formula & symmetry & method & remark & incompressibility [GPa] & experiment \\
\hline
RbNaMg$_{2}$Bi$_{2}$ intermetallic & P4mm & r2SCAN meta-GGA & - & 17 & - \\
Ru$_{3}$PtAl$_{4}$ intermetallic & R$\bar{3}$m & DFT (PBEsol) & - & 220 & - \\
Ca$_{2}$Zn$_{3}$In intermetallic & Cm & MACE-MPA-0 (machine-learned potential) & - & 41 & - \\
Ba$_{3}$EuH$_{4}$Cl$_{4}$ & I4mm & r2SCAN meta-GGA & - & 37 & - \\
Ni$_{6}$Cu$_{5}$Al intermetallic & Immm & SevenNet-0 (machine-learned potential) & - & 179 & - \\
IrPTe & P2$_{1}$/c & SevenNet-l3i5 (machine-learned potential) & - & 136 & - \\
Ca2BiSb & R3m & PET-OMat-S (machine-learned potential) & - & 32 & - \\
CsRbLi2Cd2Te4 & C222 & PET-OMat-S (machine-learned potential) & - & 17 & - \\
FeCo$_{3}$Ga$_{4}$ intermetallic & P4/mmm & PET-OMat-S (machine-learned potential) & - & 174 & - \\
Sc$_{3}$Cu$_{3}$SeS$_{5}$ & P31m & r2SCAN meta-GGA & - & 88 & - \\
NiPt$_{3}$Cu$_{12}$ intermetallic & Im$\bar{3}$m & PET-OMat-S (machine-learned potential) & - & 163 & - \\
francium palladium telluride (Fr$_{2}$Pd$_{3}$Te$_{4}$) & Fmmm & DFT (PBEsol) & - & 17 & - \\
Ba$_{6}$Au$_{3}$AsP$_{2}$ & Immm & PET-OMat-S+D3(BJ) (machine-learned potential) & - & 39 & - \\
ordered Ta$_{2}$W$_{0.5}$Mo$_{0.5}$ & P4/mmm & EAM (force field) & - & 215 & - \\
Hf$_{2}$WCr$_{3}$ intermetallic & R$\bar{3}$m & DFT (PBEsol) & - & 212 & - \\
PdNiAuIn$_{2}$ intermetallic & P3m1 & MACE-MPA-0 (machine-learned potential) & - & 90 & - \\
Cd$_{2}$ZnHgSe$_{2}$Te$_{2}$ & Cm & MACE-MPA-0+D3(BJ) (machine-learned potential) & - & 42 & - \\
InGaSSe & Cm & PET-OMat-S+D3(BJ) (machine-learned potential) & - & 29 & - \\
magnesium zinc nickel oxide (MgZn$_{2}$NiO$_{4}$) & Cmmm & DFT (PBEsol) & - & 186 & - \\
lanthanum aluminum chromium oxide (La$_{6}$AlCrO$_{2}$) & Fm$\bar{3}$m & r2SCAN meta-GGA & doubtful: two programs disagree under PBEsol & 65 & - \\
chromium tin sulfide (Cr$_{4}$SnS$_{8}$) & F$\bar{4}$3m & DFT (PBEsol) & - & 62 & - \\
InTe (indium monotelluride) & C2/m & rev-vdW-DF2 & - & 21 & InTe (I4/mcm): bulk modulus = 28.7 GPa (high-pressure diffraction) \\
BaSrMgPd intermetallic & R3m & MACE-MPA-0 (machine-learned potential) & - & 18 & - \\
Y4Ag4Se3STe4 & Pm & MACE-MPA-0 (machine-learned potential) & - & 51 & - \\